Task: estimate the DFT (PBEsol) result for Ti2Ni6B (Fm-3m, No. 225).
Answer: volume 11.0 Å³ per atom

Q: What does DFT (PBEsol) give for AlB3As4 (R3m, No. 160)?
A: The volume is 15.7 Å³ per atom.

Q: What does GAM give for In4Al2SbAs5 (P3m1, No. 156)?
A: The volume is 29.7 Å³ per atom.

Q: What does DFT (r2SCAN) give for Pb6Se5S (P-62m, No. 189)?
A: The volume is 29.4 Å³ per atom.

Q: What does DFT (r2SCAN) give for Ca2PdAu3In2 (P3m1, No. 156) (at a pressure of 4 GPa)?
A: The volume is 20.8 Å³ per atom.

Q: What does hybrid DFT (HSE06) give for Ba6CaAu (I4/mmm, No. 139)?
A: The volume is 54.3 Å³ per atom.

Q: What does DFT (PBEsol) give for Cs2SnPbSe6 (P1, No. 1) (-2% (001) biaxial strain)?
A: The volume is 34.5 Å³ per atom.

Task: estimate the SOGGA result for LiCuSnTe3 (P21/m, No. 11).
Answer: volume 25.5 Å³ per atom

Task: estimate the DFT (r2SCAN) result for HfTa3V4 (P4/mmm, No. 123).
Answer: volume 16.2 Å³ per atom

Task: estimate the PET-OMat-S (machine-learned potential) result for Sn7Ga2O6 (C2/m, No. 12).
Answer: volume 18.5 Å³ per atom

Task: estimate the GAM result for Lu4NO3 (Pm-3m).
Answer: volume 14.0 Å³ per atom

Task: estimate the SevenNet-l3i5 (machine-learned potential) result for InGa6N3As4 (R3m, No. 160).
Answer: volume 18.9 Å³ per atom

Experimentally, unstrained TaRu (P4/mmm) has a volume of 15.37 Å³/atom (diffraction).
Task: estimate the DFT (r2SCAN) result for TaRu (P4/mmm) (-0.5% biaxial strain in the (100) plane).
Answer: volume 15.7 Å³ per atom

Task: estimate the SevenNet-0 (machine-learned potential) result for TlCrF6 (R-3, No. 148) (+1.5% (0001) biaxial strain).
Answer: volume 16.2 Å³ per atom

Q: What does DFT (PBEsol) give for BaGeAs2O8 (C2/m)?
A: The volume is 14.1 Å³ per atom.

Q: What does MACE-MPA-0+D3(BJ) (machine-learned potential) give for Cs3MnO4 (I-42m)?
A: The volume is 23.5 Å³ per atom.